Within GGA-PBEsol, hexagonal Ga2S3 (space group P6_1) is found to have a mean electron mass of 0.22 m_e.
NiAlMo8Ti2 (space group P-1) was studied in HISS+SOC, where its density of states within about 0.4 eV of the Fermi level equals 0.649 states/eV per atom.
HfYGe (space group P4/nmm) (on the lattice of YTiGe) was studied in MACE-MPA-0 (machine-learned potential), where its bulk modulus equals 122 GPa.
Within r²SCAN, WP (space group I4_1md) is found to have a density of states within about 0.2 eV of the Fermi level of 0.506 states/eV per atom and a mean Fermi velocity of 4.972 10⁵ m/s.
CoPt5Mn2 (space group P3m1) (+3% biaxial strain in the (0001) plane) was studied in PBEsol+DMFT, where its largest lasting moment of a d shell in the paramagnet equals 3.818 μB and its largest instantaneous moment of a d shell equals 3.938 μB.
Within LDA (VWN), CuPdPtCo (space group P4mm) (spins up-up-down) is found to have a density of states within about 0.4 eV of the Fermi level of 1.230 states/eV per atom, a spin polarisation near the Fermi level of -12.16 %, a largest spin moment on one atom of 1.845 μB and an energy relative to the parallel start of 178.0 meV per Co atom.
Within r²SCAN, CdBe2Te3 (space group I4/mmm) is found to have a density of states within about 0.2 eV of the Fermi level of 0.291 states/eV per atom.
LaKS2 (space group R-3m) was studied in TASK, where its calculated band gap equals 4.0 eV. Experiment gives LaKS2 (R-3m) a band gap of 3.82 eV (doped, band edge in photoluminescence excitation).
Within PBEsol+D3(BJ)+SOC, SnInAg (space group P4mm) (at 4 GPa) is found to have a density of states within about 0.2 eV of the Fermi level of 0.419 states/eV per atom.
Kr (space group Fm-3m) (+2% biaxial strain in the (111) plane) was studied in rVV10, where its mean electron mass equals 0.43 m_e. In the lab, unstrained Kr (solid, Fm-3m) shows an electron mass of 0.5 m_e (from Wannier series of methyl iodide impurity, impurity absorption spectra).
La2YMn4Sn4 (space group Immm) was studied in GGA-PBEsol (remark: not the ground state), where its volume equals 22 Å³/atom.
Within r²SCAN, HgTe (space group P6_3/mmc) (remark: doubtful: it relaxed to a cell whose proportions differ from the given one's by over 8%) is found to have a volume of 37 Å³/atom. Experimentally, HgTe (F-43m) has a volume of 33.85 Å³/atom (diffraction).